At the GLLB-SC level, yttrium oxyselenide (Y2O2Se) (P-3m1) (ε_biax = +3.6% in the (0001) plane, all other strains zero) shows a calculated band gap of 4.42 eV.
At the DFT-HSE06 level, wurtzite CdTe (P63mc) (at 4 GPa) shows a calculated band gap of 1.85 eV. As measured, CdTe (P63mc) has a band gap of 1.47 eV (film, UV-Vis absorption).
According to AM05, Pt2Si (P-62m) has a density of states within about 0.2 eV of the Fermi level of 0.190 states/eV per atom.
According to PET-MAD-S 1.6 (machine-learned potential), Rb2SrSnPbSe4 (Cm) has a volume of 34.3 Å³ per atom.
At the RS-DDH level, ordered BaHf0.5Zr0.5O3 (Fm-3m) (-3% biaxial strain parallel to (001)) shows a calculated smallest direct gap of 5.261 eV.
According to optPBE-vdW, Ti3Ir2NiSi3 (P-62m) has a volume of 14.2 Å³ per atom.
According to DFT (LDA), Pb5SnS5Se (P3m1) (ε_biax = +3.6% in the (0001) plane, all other strains zero) has an energy relative to the unstrained cell of 26.89 meV/atom and a mean in-plane stress, positive in tension of 4.348 GPa.
At the DFT-HSE06 level, Be2Pb3S3Se2 (R-3m) shows a calculated band gap of 0.00 eV.
According to optB86b-vdW, gahnite (zinc aluminate) (uniaxial strain ε = -2.25% along [111]) has an energy relative to the unstrained cell of 5.375 meV/atom and a uniaxial stress, positive in tension of -7.645 GPa.
According to DFT-r2SCAN, MgScIrGe (F-43m) has a hole mass (harmonic mean over directions) of 0.373 m_e.
According to DFT-PBEsol, ordered Ba0.5Ca0.5IrGe3 (Amm2) has a bulk modulus of 96 GPa.
According to MS2, HfGe (P63/mmc) (NiAs-type input structure) has a formation energy of -0.50 eV per atom.